First-principles data

crystal  symmetry  case  functional  remark  result  observed
Sr2PtCd  R3m  -  PBEsol  -  enthalpy of formation -0.47 eV atom⁻¹  -
Ga4Si3GeO14  R-3m  -  MACE-MPA-0 (machine-learned potential)  -  single-crystal elastic constant C44 137.0 GPa; Poisson's ratio νH in the Hill approximation 0.279; polycrystalline P-wave velocity 8.316 km s⁻¹; polycrystalline shear wave velocity 4.602 km s⁻¹; Debye characteristic temperature from elastic data 725.5 K  -
UNi5Si3  P4/mmm  -  PBEsol  -  single-crystal elastic constant C33 262.0 GPa; single-crystal elastic constant C44 112.4 GPa; Poisson's ratio νH in the Hill approximation 0.324; polycrystalline P-wave velocity 5.684 km s⁻¹; polycrystalline shear wave velocity 2.898 km s⁻¹; Debye characteristic temperature from elastic data 414.7 K  -
Mn4Fe2GeSi  P-4m2  -2.4% biaxial strain in the (001) plane  PBEsol  doubtful  εzz (z normal to the (001) plane) 2.788 %  -
Co2Ni9As  P4/mmm  -0.8% biaxial strain in the (001) plane  PBEsol  -  electronic density of states near the Fermi level (within about 0.4 eV) 1.274 states/eV per atom; spin polarization P close to the Fermi level -58.17 %; largest on-site spin moment 1.695 μ_B; energy relative to the unstrained structure 1.216 meV atom⁻¹; mean in-plane stress σ∥ (positive = tensile) -2.434 GPa  -
Mn2CoGe  P4/mmm  +1.5% biaxial strain parallel to (001)  PBEsol+DMFT  -  largest persistent d-electron local moment in the paramagnet 2.475 μ_B; largest unscreened (instantaneous) d-shell local moment 2.928 μ_B  -
C14H12F4I2N2  P21/c  -  r²SCAN-L  -  effective mass of electrons 3.20 m_0  -
51R-SiC  R3m  +3.6% strain along [0001], no Poisson relaxation  r²SCAN  -  energy relative to the unstrained structure 22.59 meV atom⁻¹; uniaxial normal stress (compression negative) 18.96 GPa  -
η-Mn3N2  I4/mmm  no spin  OFR2  doubtful: it includes the strain energy of another functional's geometry  E − EFM (FM-initialized reference) 337.1 meV per Mn atom  -
MoOBr4  I4  -  r²SCAN+rVV10  -  ρ_calc 4.609 g/cc; avg. NN distance rNN 2.212 Å; unit-cell parameter a 8.897 Å; length of lattice vector c 3.928 Å; average distance from the Mo site to its 2 nearest neighbors 1.964 Å  -
LaYGeN2O2  P3m1  -  DD-RSH-CAM  -  computed Eg 3.26 eV  -
LiCd2GaS4  I-4  +4.5% (001) biaxial strain, out-of-plane dimension fixed  PBEsol+D3(BJ)  -  effective mass of electrons 0.20 m_0  -
MgLa2  I4/mmm  1.5 GPa  HSE06  -  computed Eg 0.00 eV  -
Hf2NbGa  Cmcm  -  HISS  -  electronic density of states near the Fermi level (within about 0.2 eV) 0.595 states/eV per atom  -
D023 Pd3In  -  -0.5% biaxial strain parallel to (001)  r²SCAN  -  volume 16.0 Å³ per atom  -
Bi3GaS3Te3  Pm  -  r²SCAN+rVV10  -  unit-cell parameter a 7.130 Å; b-axis lattice constant 4.118 Å; length of lattice vector c 10.63 Å; ρ_calc 6.551 g/cc; avg. NN distance rNN 2.678 Å; lattice angle β of the conventional cell 107.2 deg  -
Y2PdCu3Ga4  P-4m2  -  AM05  -  computed Eg 0.00 eV  -
PbCdSn2TeSe3  Fmmm  -  HSE06  -  computed Eg 0.00 eV  -
TiPtSn  P63/mmc  -  r²SCAN  -  enthalpy of formation -0.66 eV atom⁻¹  -
Mg2Al2S3Te2  P-3m1  -  rev-vdW-DF2  -  mh* (harmonic average over directions) 0.343 m_0; Hill shear modulus 21.13 GPa; Hill-averaged Young's modulus 52.97 GPa; single-crystal elastic constant C11 87.35 GPa; single-crystal elastic constant C12 29.10 GPa  -
CO2  P42/mnm  1.5 GPa  optB88-vdW  doubtful  mh* (harmonic average over directions) 2.424 m_0  -
Ag6Cu  R-3  -  GFN1-xTB (tight binding)  -  volume 18.3 Å³ per atom  -
Ti2CSb  P63/mmc  -  r²SCAN+SOC  -  electronic density of states near the Fermi level (within about 0.2 eV) 0.656 states/eV per atom  -
cubic Laves phase ScCo2  -  in the UCo2 lattice  optB86b-vdW  -  electronic density of states near the Fermi level (within about 0.2 eV) 1.286 states/eV per atom; spin polarization P close to the Fermi level -32.11 %; largest on-site spin moment 0.917 μ_B  -
Magnéli phase V9O17  -  +1.5% biaxial strain parallel to (001)  HSE06  doubtful: the cells may differ in a second way, such as a distortion that only some of them made, so their differences needn't come from the stated change  computed Eg 0.77 eV  -
Cd4OTe3  P3m1  -  TM  -  enthalpy of formation -0.35 eV atom⁻¹  -
Mg8SeTe7  Pmm2  -  r²SCAN  -  bulk modulus B 39 GPa  -
IrGe  P213  -  MACE-MPA-0 (machine-learned potential)  -  enthalpy of formation -0.16 eV atom⁻¹  IrGe (Pnma): formation enthalpy -66.2 kJ/mol (by direct synthesis calorimetry)
KLiTlSb  R3m  -  HSE06  -  enthalpy of formation -0.44 eV atom⁻¹  -
Hg2Cd4S3Se3  P3m1  +0.8% biaxial strain parallel to (0001)  r²SCAN  -  volume 27.6 Å³ per atom  -
Zr3Ni4  I4/mmm  -  EAM (force field)  doubtful: it relaxed to a cell whose proportions differ from the given one's by over 8%  single-crystal elastic constant C44 68.81 GPa; Poisson's ratio νH in the Hill approximation 0.328; polycrystalline P-wave velocity 4.939 km s⁻¹; polycrystalline shear wave velocity 2.501 km s⁻¹; Debye characteristic temperature from elastic data 338.4 K  -
Pd2CuSn  P4/mmm  in the Pd2AgSn lattice  PBEsol  -  lowest zone-centre optic mode frequency (negative when imaginary) 63.45 cm^-1  -